Crystal & Symmetry & Case & Method & Remark & Result & experimental value \\
\hline
Cd₇STe₆ & R3m & - & PBEsol+D3(BJ) & - & calculated largest eigenvalue gap in the neighborhood of the Fermi level 0.366 eV; calculated E_gap (HOMO-LUMO) 0.366 eV & - \\
BaScAuTe₃ & Cmcm & As on the Te site (AsTe) (3-fold site), on 1 of 18 sublattice sites & r2SCAN & - & calculated largest eigenvalue gap in the neighborhood of the Fermi level 0.552 eV; calculated E_gap (HOMO-LUMO) 0.000 eV & - \\
AuGaSe₂ & P4₂/m & As on the Se site (AsSe), on 1 of 16 sublattice sites & PBEsol & doubtful: it relaxed to a cell whose proportions differ from the given one's by over 8% & calculated largest eigenvalue gap in the neighborhood of the Fermi level 1.281 eV; calculated E_gap (HOMO-LUMO) 0.355 eV & - \\
MgZn3O4 & Cmcm & Li substituting for Mg, 1 in 4 & HSE06 & - & calculated largest eigenvalue gap in the neighborhood of the Fermi level 3.172 eV; calculated E_gap (HOMO-LUMO) 0.000 eV & MgZn3O4 (alloy, P63mc): band gap = 3.83 eV (film, optical absorption) \\
Y₂CS & R3̄m & neutral C-on-S antisite (CS), 28 atoms/cell & TASK & - & calculated largest eigenvalue gap in the neighborhood of the Fermi level 0.336 eV; calculated E_gap (HOMO-LUMO) 0.000 eV & - \\
RbAgZnSe₂ & C2/m & In on the Zn site (InZn), on 1 of 6 sublattice sites & r2SCAN & - & calculated largest eigenvalue gap in the neighborhood of the Fermi level 1.357 eV; calculated E_gap (HOMO-LUMO) 0.000 eV & - \\
Si₅C₃ & I4̄2m & - & B1WC & - & calculated largest eigenvalue gap in the neighborhood of the Fermi level 1.061 eV; calculated E_gap (HOMO-LUMO) 1.061 eV & - \\
Cu₄Zn₂Si₂TeSe₇ & P1 & pair in the far arrangement & r2SCAN+rVV10+SOC & - & calculated largest eigenvalue gap in the neighborhood of the Fermi level 0.864 eV; calculated E_gap (HOMO-LUMO) 0.864 eV & - \\
Sn₄TeS₇ & - & neutral S vacancy (VS) (site 3 of 3) in a sheet, 36 atoms/cell & AM05 & - & calculated largest eigenvalue gap in the neighborhood of the Fermi level 0.914 eV; calculated E_gap (HOMO-LUMO) 0.000 eV & - \\
InTaO₄ (indium tantalate) & I4₁md & - & r2SCAN & - & calculated largest eigenvalue gap in the neighborhood of the Fermi level 3.253 eV; calculated E_gap (HOMO-LUMO) 3.253 eV & - \\
CaIrO3-type magnesium metagermanate & - & Nb on the Ge site (NbGe), on 1 of 6 sublattice sites & HSE06 & - & calculated largest eigenvalue gap in the neighborhood of the Fermi level 2.577 eV; calculated E_gap (HOMO-LUMO) 1.718 eV; net spin magnetization integrated over the cell 1 Bohr magnetons; highest spin moment of any atom 0.511 Bohr magnetons & undoped MgGeO3 (Pbca): optical gap = 5.68 eV (polycrystal, 295 K, diffuse reflectance) \\
Al2PAs & R3m & - & HSE06 & - & calculated largest eigenvalue gap in the neighborhood of the Fermi level 1.965 eV; calculated E_gap (HOMO-LUMO) 1.965 eV & - \\
PtS₂ (platinum disulfide) & - & neutral Pt-on-S antisite (PtS) in a sheet, 36 atoms/cell & HSE06 & - & calculated largest eigenvalue gap in the neighborhood of the Fermi level 2.491 eV; calculated E_gap (HOMO-LUMO) 2.491 eV & - \\
KLiCu₂Cl₄ & I222 & neutral Li-on-Cu antisite (LiCu), 32 atoms/cell & HSE12 & - & calculated largest eigenvalue gap in the neighborhood of the Fermi level 4.269 eV; calculated E_gap (HOMO-LUMO) 4.269 eV & - \\
MgGeAs₂ (magnesium germanium arsenide) & I4̄2d & Au on the Mg site (AuMg), on 1 of 8 sublattice sites & BLYP+D3 & - & calculated largest eigenvalue gap in the neighborhood of the Fermi level 0.315 eV; calculated E_gap (HOMO-LUMO) 0.000 eV & - \\
GaBAs2 & Fmm2 & neutral Cu interstitial, 32-atom cell & HSE06 & - & calculated largest eigenvalue gap in the neighborhood of the Fermi level 0.398 eV; calculated E_gap (HOMO-LUMO) 0.000 eV & - \\
Y₃ScO₆ & R3̄ & In on the Sc site (InSc) (site 1 of 2), on 1 of 4 sublattice sites & DSH & - & calculated largest eigenvalue gap in the neighborhood of the Fermi level 7.264 eV; calculated E_gap (HOMO-LUMO) 7.264 eV & - \\
Cd₃ZnSe₂Te₂ & Pmm2 & - & LC-ωPBE & - & calculated largest eigenvalue gap in the neighborhood of the Fermi level 5.761 eV; calculated E_gap (HOMO-LUMO) 5.761 eV & - \\
K₂ScTlI₆ & R3 & - & r2SCAN+D3(BJ)-ATM & - & calculated largest eigenvalue gap in the neighborhood of the Fermi level 2.601 eV; calculated E_gap (HOMO-LUMO) 2.601 eV & - \\
HfSnS₃Se & P3m1 & - & BEEF-vdW & - & calculated largest eigenvalue gap in the neighborhood of the Fermi level 0.537 eV; calculated E_gap (HOMO-LUMO) 0.537 eV & - \\
La₃LuO₆ & R3̄ & - & B1WC & - & calculated largest eigenvalue gap in the neighborhood of the Fermi level 5.119 eV; calculated E_gap (HOMO-LUMO) 5.119 eV & - \\
HfZrO4 & I41md & neutral Zr vacancy, 48-atom cell & HSE06 & - & calculated largest eigenvalue gap in the neighborhood of the Fermi level 2.864 eV; calculated E_gap (HOMO-LUMO) 2.243 eV; net spin magnetization integrated over the cell 4 Bohr magnetons; highest spin moment of any atom 0.832 Bohr magnetons & - \\
Al₅P₂Sb₃ & I4̄m2 & neutral Al vacancy (VAl) (site 2 of 3), 50 atoms/cell & v2-sregTM & - & calculated largest eigenvalue gap in the neighborhood of the Fermi level 0.388 eV; calculated E_gap (HOMO-LUMO) 0.000 eV & - \\
Cs₂CdI₄ (cesium tetraiodocadmate) & P2₁/m & Ga on the Cd site (GaCd), on 1 of 4 sublattice sites & DD-RSH-CAM & doubtful & calculated largest eigenvalue gap in the neighborhood of the Fermi level 2.284 eV & - \\